| Formula | Symmetry | System | Functional | Remark | Average volume per atom [Å^3/atom] | measured |
|---|---|---|---|---|---|---|
| 211 MAX phase vanadium aluminum carbide | - | -1.2% uniaxial strain along [11-20] | DFT-PBEsol | - | 11.6 | - |
| GeReTi | P-62m, no. 189 | - | DFT-PBE | - | 15.3 | - |
| Fe3NiN | Pm-3m | - | SevenNet-l3i5 (machine-learned potential) | - | 10.7 | - |
| GaIn2SeTe2 | Immm, no. 71 | at 1 GPa | PET-OMat-S (machine-learned potential) | - | 27.2 | - |
| GaInSe3 | Cm, no. 8 | - | PET-MAD-S 1.6 (machine-learned potential) | doubtful: it relaxed to a cell whose proportions differ from the given one's by over 8% | 25.6 | - |
| As2Ga3P | P3m1, no. 156 | - | GFN1-xTB (tight binding) | - | 23.5 | - |
| MgAgAs-type ErNiSb | - | -1.5% biaxial strain in the (001) plane | MACE-MPA-0 (machine-learned potential) | - | 20.7 | unstrained ErNiSb (F-43m): volume 20.55 Å³/atom (diffraction) |
| HfO6Ti2 | C222, no. 21 | at 1 GPa | DFT-PBE | - | 21.3 | - |
| Br12Cs4GeSn | R-3m, no. 166 | - | SevenNet-0 (machine-learned potential) | - | 38.6 | - |
| C3NbTaV | Cm, no. 8 | - | PET-OMat-S (machine-learned potential) | - | 10.6 | - |
| face-centered cubic zirconium | - | - | CHGNet 0.3.0 (machine-learned potential) | - | 23.4 | Zr (Im-3m): volume 23.72 Å³/atom (diffraction) |
| GaTh2 | I4/mcm, no. 140 | - | PET-MAD-S 1.6 (machine-learned potential) | - | 27.3 | volume 27.75 Å³/atom (diffraction) |
| S8TaW3 | Pmm2, no. 25 | -3% biaxial strain in the (010) plane | rev-vdW-DF2 | - | 17.3 | - |
| LiNbO3-type magnesium metatitanate | - | - | MACE-MPA-0 (machine-learned potential) | - | 10.6 | MgTiO3 (R-3): volume 10.25 Å³/atom (diffraction) |
| O4SiSn | Pmn21, no. 31 | +0.75% biaxial strain in the (100) plane | DFT-PBEsol | - | 10.1 | - |
| Ba2O6PbZr | P4/mmm, no. 123 | - | PET-MAD-S 1.6 (machine-learned potential) | - | 15.3 | - |
| Cu3Ni3Sn2 | Pm, no. 6 | - | MACE-MPA-0 (machine-learned potential) | - | 13.6 | - |
| CrMoN2 | P-3m1 | -2% biaxial strain in the (10-10) plane | DFT-PBE | doubtful | 8.9 | - |
| Cd5SeTe4 | I4/mmm | - | DFT (r2SCAN) | - | 27.2 | - |
| EuNi2As2 | I4/mmm | +0.8% biaxial strain in the (001) plane | DFT-PBE | - | 17.2 | - |
| LiMg6MnO8 | P4/mmm, no. 123 | - | DFT-PBEsol | - | 9.2 | - |
| F4LiSc | R-3m, no. 166 | - | DFT-PBE | - | 11.5 | - |
| rock-salt VO | Fm-3m | - | DFT (r2SCAN) | - | 9.1 | volume 8.57 Å³/atom (diffraction) |
| RbAlF4 | P4/mmm | - | DFT-PBE | - | 14.8 | volume 14.07 Å³/atom (diffraction) |